At the r2SCAN meta-GGA level, the yttrium osmium oxide Y<sub>6</sub>OsO<sub>12</sub> (space group R-3) shows a formation energy of -3.3 eV/atom.
At the r2SCAN meta-GGA level, LaGa<sub>2</sub> intermetallic (space group P6/mmm) shows a formation energy of -0.8 eV/atom. Experiment gives it a formation enthalpy of -207 kJ/mol (298.15 K, liquid gallium solution calorimetry).
According to r²SCAN+rVV10, the strontium zinc chloride SrZnCl<sub>4</sub> (space group I4<sub>1</sub>/a) has a formation energy of -2.2 eV/atom.
At the r2SCAN meta-GGA level, PdSnS (space group P213) shows a formation energy of -0.5 eV/atom.
According to r2SCAN meta-GGA, HfAu (space group P4/nmm) has a formation energy of -0.6 eV/atom.
At the r2SCAN meta-GGA level, TiNb<sub>4</sub>In intermetallic (space group C2/m) shows a formation energy of 0.0 eV/atom.
According to HSE06+D3, the cadmium tin iodide CdSnI<sub>4</sub> (space group P2/m) has a formation energy of -0.6 eV/atom.
At the r2SCAN meta-GGA level, ZnSb2O6 (space group P42/mnm) shows a formation energy of -1.6 eV/atom.
According to r2SCAN meta-GGA, ScTcSn<sub>4</sub> intermetallic (space group I4/mcm) has a formation energy of -0.3 eV/atom.
According to HSEsol, AsTeSe<sub>2</sub> (space group P1) has a formation energy of 0.0 eV/atom.
At the r2SCAN meta-GGA level, SrErCd<sub>4</sub> intermetallic (space group P6/mmm) shows a formation energy of -0.4 eV/atom.
At the r2SCAN meta-GGA level, the scandium gallium sulfide Sc<sub>5</sub>GaS<sub>4</sub> (space group I4/m) shows a formation energy of -1.8 eV/atom.
According to r2SCAN meta-GGA, the sodium scandium chloride NaScCl<sub>4</sub> (space group Pbcn) has a formation energy of -2.3 eV/atom.
At the r²SCAN+U level, zircon-type ErCrO<sub>4</sub> shows a formation energy of -2.8 eV/atom.
According to r²SCANh, O'3-NaNiO2 (space group C2/m) has a formation energy of -1.5 eV/atom.
According to r2SCAN meta-GGA, Gd<sub>4</sub>O<sub>4</sub>Se<sub>3</sub> (space group Cm) has a formation energy of -3.0 eV/atom.
At the r2SCAN meta-GGA level, the hafnium oxide Hf<sub>6</sub>O (space group R-3) shows a formation energy of -0.9 eV/atom.
According to r²SCANh, Pb3O4 (space group P42/mbc) has a formation energy of -1.1 eV/atom. In experiments on Pb3O4 (P42/mbc), the formation enthalpy is -718.6 kJ/mol (298 K, Kubaschewski thermochemical tables).
At the r2SCAN meta-GGA level, Li<sub>2</sub>Cu<sub>7</sub>Ga<sub>3</sub> intermetallic (space group I4/mmm) shows a formation energy of -0.2 eV/atom.
According to rev-vdW-DF2, BaRh intermetallic (space group P6<sub>3</sub>/mmc) has a formation energy of -0.2 eV/atom.
At the HSE06 hybrid DFT level, SnGe2Si (space group I-42d) shows a formation energy of 0.0 eV/atom.
According to r2SCAN meta-GGA, the lithium calcium antimonide LiCa<sub>3</sub>Sb (space group Cmcm) has a formation energy of -0.5 eV/atom.
At the r2SCAN meta-GGA level, the mercury cadmium zinc telluride Hg<sub>2</sub>Cd<sub>2</sub>ZnTe<sub>5</sub> (space group I-4m2) shows a formation energy of -0.4 eV/atom.
At the r²SCANh level, TlSmTe2 (space group R-3m) shows a formation energy of -1.3 eV/atom.
According to r2SCAN meta-GGA, Pu2AlSi2 (space group P4/mbm) has a formation energy of -0.6 eV/atom.
According to r²SCAN+U, the strontium vanadium oxide Sr<sub>2</sub>V<sub>3</sub>O<sub>9</sub> (space group Cc) has a formation energy of -2.8 eV/atom.
According to r2SCAN meta-GGA, CaPtSn intermetallic (space group Pnma) has a formation energy of -1.0 eV/atom.
At the r²SCAN+U level, MgNi<sub>3</sub>B<sub>4</sub>O<sub>10</sub> (space group P1) shows a formation energy of -2.3 eV/atom.
According to r2SCAN meta-GGA, Dy<sub>4</sub>AsS<sub>3</sub> (space group Pm-3m) has a formation energy of -2.2 eV/atom.
According to r2SCAN meta-GGA, Er<sub>3</sub>Rh<sub>3</sub>Ga<sub>8</sub> intermetallic (space group Immm) has a formation energy of -0.8 eV/atom.
According to HSE06+D3, Al2BiAs (space group I-42d) has a formation energy of -0.2 eV/atom.
At the r2SCAN meta-GGA level, Th<sub>2</sub>Hg<sub>3</sub>Sn<sub>3</sub> intermetallic (space group Pmmm) shows a formation energy of -0.4 eV/atom.